compound; symmetry; experimental value; theory; remark; result
Ag₂AlBO₄; P1̄, #2; -; the learned potential PET-MAD, at its own relaxed structure and not DFT's; -; "volume in a learned potential, at its own relaxed structure 12.49 Å³ per atom; formation energy in a learned potential, at its own relaxed structures -1.849 eV per atom; energy above rivals in a learned potential, at its own relaxed structures 88 meV per atom"
Sr6Y2Al4O15; C2; -; r2SCAN meta-GGA; -; energy of formation -3.3 eV per atom
Ac₂FeAlO₆; P4/mbm, #127; -; r2SCAN+U; the crystal is unstable; energy to give off O2 6.58 eV per molecule
Mn2BeAs2; P42/nmc; -; HSE06 hybrid DFT; -; theoretical band gap 0.7 eV
CuPt-ordered In₂SbAs(112̄6) slab; -; -; r2SCAN+rVV10; -; surface energy 0.7 J/m²
VNi6Si; P4/mmm; -; r2SCAN meta-GGA; -; volume 11 Å³ per atom
Ga2RuO5; P-1; -; r2SCAN meta-GGA; -; energy of formation -1.7 eV per atom
Y₃Fe₄Ge₂Si₄; Cmmm, #65; -; r2SCAN meta-GGA; -; volume 17 Å³ per atom
MgMnN₂; I4̄2d, #122; -; r2SCAN meta-GGA; -; net moment 0.0 μB per atom
Al₂Ge₃N₄; Pca2₁, #29; -; r2SCAN meta-GGA; -; energy of formation -0.7 eV per atom
NaC₂O₂; P2₁/c, #14; -; r2SCAN meta-GGA; -; energy of formation -1.1 eV per atom
Ca₃ZnCoO₆; R3̄c, #167; -; r2SCAN+U; -; "density 4.53 g/cm³; energy above competing phases 3 meV/atom"
Cs₂BaTe₂(110) slab; Ibam, #72; -; r2SCAN+rVV10; -; surface energy 0.3 J/m²
BaWC₂; Cm, #8; -; r2SCAN+rVV10; the magnetic order is undecided; "largest atomic moment 0.12 μB; magnetisation 0.01 T; size of the spin polarisation at Fermi level 13 %"
BaOs₂O₆; P3̄1m, #162; -; HSE06 hybrid DFT; -; "theoretical least direct gap 2.37 eV; density 7.46 g/cm³; energy above competing phases -54 meV/atom"
Ca5Bi6NiO12Cl6; Amm2; -; r2SCAN meta-GGA; -; "density 5.74 g/cm³; energy above competing phases 37 meV/atom; cohesive energy 4.40 eV/atom"
Ca4Ga5As; Immm; -; r2SCAN meta-GGA; -; volume 24 Å³ per atom
Ag₂Zn₃SiAs₄; P1̄, #2; -; r2SCAN+rVV10; -; "density 6.05 g/cm³; energy above competing phases 76 meV/atom; cohesive energy 2.96 eV/atom; states at Fermi level 0.22 per eV per atom"
FeMoO₄; Cc, #9; -; r2SCAN+U; -; net moment 0.0 μB per atom
Fe₃Co₄Rh; P4/mbm, #127; -; r2SCAN meta-GGA; -; volume 12 Å³ per atom
Ba3SrCu2Se4; P-1; -; r2SCAN meta-GGA; -; volume 31 Å³ per atom
Li₂NiO₂; Cmc2₁, #36; Li2NiO2 (Immm): volume = 9.39 Å³/atom (diffraction); r2SCAN+U; -; volume 8 Å³ per atom
CaV2TcO8; C2/m; -; HSE06 hybrid DFT; -; volume 14 Å³ per atom
Ba₆Zn₆ZrS₁₄; I4/mcm, #140; -; HSEsol; -; net moment 0.0 μB per atom